Calculated properties

Compound & Space group & System & lab value & Theory & Result \\
\hline
Heusler HfRu$_{2}$Sn & No. 225 & - & - & HSE06+D3 & lattice parameter a 6.308 Å \\
Ni2NbSn & Fm-3m & - & volume 14.58 Å³/atom (diffraction) & BEEF-vdW & mean atomic volume 15.1 Å³ per atom \\
HgF & I4/mmm & - & volume 18.25 Å³/atom (diffraction) & DFT-PBEsol & mean atomic volume 18.4 Å³ per atom \\
magnesium aluminum oxide spinel & No. 227 & at the r²SCAN equilibrium geometry & cohesive energy 6.101 eV per atom & RPA & cohesive energy 5.88 eV per atom \\
dolerophanite (copper oxysulfate) & - & - & ordered moment 0.86 μB (monoclinic dolerophanite, for Cu, 1.5 K, neutron powder diffraction) & rev-vdW-DF2 & local spin moment on Cu 0.49 μB \\
hexagonal chromium monohydride & No. 194 & - & - & r2SCAN+D4 & local spin moment on Cr 2.29 μB \\
B2 CoTi & No. 221 & - & - & MS2 & local spin moment on Ti 0.19 μB; local spin moment on Co 1.27 μB \\
2H-molybdenum diselenide & - & - & bulk modulus 45.7 GPa (2H, high-pressure X-ray diffraction) & r2SCAN, Reuss's bound, as under hydrostatic pressure & incompressibility 19 GPa \\